Calculated properties

## Pb$_{5}$S$_{3}$Se$_{2}$ (Immm)
r²SCAN results
calculated E$_{g}$^dir: 0.485 eV

## Mg$_{6}$ZrS$_{8}$ (Fm$\bar{3}$m)
PBE0 results
calculated E$_{g}$^dir: 3.742 eV

## Ba4O3 (P-43m)
HSE results
calculated E$_{g}$^dir: 0.711 eV

## Rb$_{2}$PI$_{5}$ (I4mm)
HSE results
calculated E$_{g}$^dir: 2.737 eV

## CsLiSO$_{4}$ (F$\bar{4}$3m)
HSE results
calculated E$_{g}$^dir: 7.085 eV

## CdZn$_{3}$Se$_{2}$Te$_{2}$ (P3m1)
HSE results
calculated E$_{g}$^dir: 0.870 eV

## defect chalcopyrite MgGa$_{2}$Se$_{4}$
LDA results
calculated E$_{g}$^dir: 1.710 eV
experiment: band gap 2.96 eV (defect chalcopyrite-like, tetragonal, powder, 300 K, UV-Vis-NIR diffuse reflectance)

## Ca$_{4}$NAsTe (Cmcm)
HISS results
calculated E$_{g}$^dir: 2.225 eV

## alpha-AlAsO$_{4}$, +0.75% biaxial strain in the (0001) plane
DD-RSH-CAM results
calculated E$_{g}$^dir: 9.492 eV

## MgZn2Se3 (P31m), on the lattice of MgZn2S3
MN12-SX results
calculated E$_{g}$^dir: 3.331 eV

## 2H-WSe2 (P63/mmc)
HISS+SOC results
calculated E$_{g}$^dir: 1.718 eV
experiment: smallest direct gap 1.62 eV (spectroscopic ellipsometry)

## RbCsSc$_{2}$S$_{4}$ (P$\bar{6}$m2)
evGW@r2SCAN results
calculated E$_{g}$^dir: 4.890 eV

## NaBeAs (P-6m2)
HSE results
calculated E$_{g}$^dir: 2.012 eV

## wurtzite AlN (P63mc), -0.75% biaxial strain in the (11-20) plane
PBE0 results
calculated E$_{g}$^dir: 6.405 eV
experiment: unstrained AlN (2H, P63mc): band gap 6.2 eV (300 K)

## HfSSe (P3m1)
optB86b-vdW results
remark: doubtful: the gap is so narrow that the bands may be crossed or inverted
calculated E$_{g}$^dir: 0.809 eV

## KBaBi (F$\bar{4}$3m)
N12-SX results
calculated E$_{g}$^dir: 1.738 eV

## Y$_{3}$GaAl$_{2}$N$_{6}$ (P3m1)
HSE results
calculated E$_{g}$^dir: 3.225 eV

## AuHg$_{2}$BSe$_{2}$S$_{2}$ (Pmn2$_{1}$)
HSE results
calculated E$_{g}$^dir: 1.395 eV

## BeZn3Te4 (P-43m), +3% biaxial strain in the (001) plane, other dimensions held
BLYP+D3(BJ)-ATM results
calculated E$_{g}$^dir: 1.411 eV

## B$_{4}$PAs$_{2}$Sb (Pmm2), -0.5% biaxial strain in the (100) plane
HSE results
calculated E$_{g}$^dir: 1.270 eV

## MgHgS2 (R-3m)
DD-PBE0 results
calculated E$_{g}$^dir: 3.252 eV

## stannite-type Ag$_{2}$ZnGeSe$_{4}$
HSE12s results
calculated E$_{g}$^dir: 0.981 eV

## RbKAu$_{2}$SeS (Amm2), +1% biaxial strain in the (001) plane
r2SCAN+SOC results
calculated E$_{g}$^dir: 2.380 eV

## YScInN$_{3}$ (Imm2), -1.5% biaxial strain in the (001) plane
HSE results
calculated E$_{g}$^dir: 2.588 eV

## scheelite-type BaWO$_{4}$
GW (G0W0 from HSE06) results
calculated E$_{g}$^dir: 7.612 eV

## Mg$_{2}$SnSiN$_{4}$ (I$\bar{4}$2m), -4.5% uniaxial strain along [100], other dimensions held
GGA-PBEsol results
calculated E$_{g}$^dir: 2.104 eV

## YO$_{2}$ (C2/m), on the lattice of LaO2
CAM-B3LYP results
calculated E$_{g}$^dir: 8.815 eV

## Cs$_{2}$CoS$_{2}$F (P$\bar{3}$m1), +0.75% uniaxial strain along [0001]
r²SCAN results
calculated E$_{g}$^dir: 1.412 eV

## Zr$_{3}$S$_{2}$Se$_{4}$ (R3), at 1.5 GPa
GFN1-xTB (tight binding) results
remark: doubtful: it relaxed to a cell whose proportions differ from the given one's by over 8%
calculated E$_{g}$^dir: 0.095 eV

## Si$_{3}$Ge$_{7}$ (R3m)
GGA-PBEsol results
calculated E$_{g}$^dir: 0.388 eV

## Ba2GaVO6 (Fm-3m)
r2SCAN0+SOC results
calculated E$_{g}$^dir: 3.875 eV

## Cs$_{2}$InScS$_{4}$ (P$\bar{3}$m1), on the lattice of Rb2InScS4
r2SCAN0 results
calculated E$_{g}$^dir: 4.102 eV